Task: estimate the PBE0 result for orthorhombic lithium copper vanadate.
Answer: energy of formation -2.0 eV per atom

Experimentally, VPt2 (Immm) has a formation enthalpy of -111.6 kJ/mol (direct synthesis calorimetry at 1473 K).
Q: What does revPBE give for MoPt2-type VPt2 (Immm)?
A: The energy of formation is -0.6 eV per atom.

In experiments on K2SO4 (Pnma), the formation enthalpy is -342.66 kcal/mol (II, 298 K).
Q: What does HSE06+D3 give for K2SO4 (Pnma)?
A: The energy of formation is -2.1 eV per atom.

Q: What does revTPSS give for Cs5P5Se12 (P-4)?
A: The energy of formation is -0.7 eV per atom.

Measurements on GdN (Fm-3m) find a formation enthalpy of -331 kJ/mol (rock salt).
Task: estimate the LAK result for NaCl-type gadolinium nitride.
Answer: energy of formation -1.6 eV per atom

Q: What does PBE+D3 give for InNbO4 (indium niobate) (P2/c)?
A: The energy of formation is -2.3 eV per atom.

Experiment gives KH3Se2O6 (Pbcn) a formation enthalpy of -1329.1 kJ/mol (polycrystal, 298.15 K, solution calorimetry).
Q: What does HSE06+D3 give for KH3Se2O6 (potassium trihydrogen selenite) (Pbcn)?
A: The energy of formation is -1.1 eV per atom.

When ScN (Fm-3m) is measured, the formation enthalpy is -75 kcal/mol (298 K).
Q: What does HSE06 give for rock-salt scandium nitride (Fm-3m)?
A: The energy of formation is -2.1 eV per atom.